NbSiC$_{2}$ [P3m1, #156], -1.6% (0001) biaxial strain | PBE | volume 12 Å³/atom
Al$_{2}$O$_{3}$ [R3m, #160] | PBEsol | transverse speed of sound in a polycrystal 5.483 km/s | elastic Debye temperature 870.9 K; vs experiment: Al2O3 (corundum, R-3c): transverse speed of sound = 6.4 km/s; Al2O3 (phase not stated): Debye temperature = 923 K
ordered Si$_{0.5}$Ge$_{0.5}$ [R-3m, #166], -0.75% (0001) biaxial strain | GFN1-xTB (tight binding) | volume 23 Å³/atom
ordered Ga$_{0.8}$Al$_{0.2}$P [Imm2, #44], -1% (010) biaxial strain | PET-OMat-S (machine-learned potential) | volume 21 Å³/atom
TaZr$_{2}$C$_{3}$ [I4/mmm, #139], in the unit cell of TaZr$_{2}$N$_{3}$ | PBEsol | density of states within about 0.2 eV of the Fermi level 0.233 states/eV per atom
RuRhNiAl [F-43m] | PET-OMat-S (machine-learned potential) | shear modulus (Hill average) 82.30 GPa | Young's modulus (Hill average) 217.5 GPa | elastic constant C11 251.6 GPa | elastic constant C12 178.8 GPa | elastic constant C44 140.7 GPa | Poisson's ratio (Hill average) 0.322
Sb4S3Se3 [P2/m] | PBE+D3(BJ) | volume 26 Å³/atom
VAl$_{3}$ [I4/mmm, #139], in the unit cell of NbAl$_{3}$ | rSCAN | calculated band gap 0.0 eV
PbHgSTe [Pmm2, #25] | PBEsol | calculated band gap 0.0 eV
SnSiO4 [Cmmm], -1.5% biaxial strain in the (001) plane, other dimensions held | PBEsol | energy relative to the unstrained cell 8.155 meV/atom | mean in-plane stress, positive in tension -8.681 GPa
CaZn2Ge2 [P4/nmm] | LDA (VWN) | density of states within about 0.2 eV of the Fermi level 0.198 states/eV per atom
ordered Ta$_{0.2}$Nb$_{0.8}$N [Cm, #8] | PET-MAD-S 1.6 (machine-learned potential) (remark: without LO-TO splitting) | top optical phonon 619 cm-1
BaTiO$_{3}$ [Amm2, #38], +1.5% (010) biaxial strain | PBEsol (remark: doubtful) | hole mass (harmonic mean over directions) 1.221 m_e
Mn2PtPd [Pmmm] | PBE (remark: not the ground state) | density of states within about 0.2 eV of the Fermi level 0.394 states/eV per atom | spin polarisation near the Fermi level -30.69 % | largest spin moment on one atom 3.916 μB; vs experiment: Mn2PtPd (alloy, P4/mmm): ordered moment = 4.09 μB (for Mn, 296 K, neutron powder diffraction)
CSi$_{9}$ [I-4, #82] | r2SCAN | volume 18 Å³/atom
ordered Ba$_{0.5}$Ca$_{0.5}$HfO$_{3}$ [I4mm, #107] | PBE | energy of formation -3.4 eV/atom
hexagonal diamond (C) | PBEsol | bulk modulus 452 GPa; vs experiment: C (diamond, Fd-3m): bulk modulus = 444 GPa (295 K)
NbMoN$_{2}$ [P3m1, #156] | PET-OMat-S (machine-learned potential) | shear modulus (Hill average) 16.37 GPa | Young's modulus (Hill average) 48.01 GPa | elastic constant C11 238.6 GPa | elastic constant C12 214.9 GPa | elastic constant C13 218.4 GPa | elastic constant C33 480.2 GPa
HfAg$_{3}$C [Pm-3m, #221] | r2SCAN | density of states within about 0.2 eV of the Fermi level 0.858 states/eV per atom | shear modulus (Hill average) 9.14 GPa | Young's modulus (Hill average) 26.82 GPa | elastic constant C11 138.3 GPa | elastic constant C12 135.3 GPa | elastic constant C44 23.58 GPa
TiGe3O8 [C2/m] | r2SCAN+rVV10 | calculated smallest direct gap 2.406 eV
Sn2GeSi [P-4m2], +0.5% uniaxial strain along [110] | r2SCAN | lattice constant a 4.304 Å | lattice constant c 6.043 Å | density 5.015 g/cm³ | mean distance to the nearest neighbour 2.622 Å | shortest distance from Si to its first shell of neighbours 2.615 Å | longest distance from Si to its first shell of neighbours 2.615 Å
YSc2AlN4 [R3m] | HSE06+D3(BJ) | calculated band gap 1.2 eV
ZrTa$_{5}$C$_{6}$ [P2/m, #10], -1% (001) biaxial strain | PBEsol | lattice constant a 5.425 Å | lattice constant b 3.135 Å | lattice constant c 7.812 Å | density 13.35 g/cm³ | mean distance to the nearest neighbour 2.214 Å | shortest distance from Ta to its first shell of neighbours 2.199 Å
Ag$_{8}$S [Immm, #71] | AM05 | calculated band gap 0.0 eV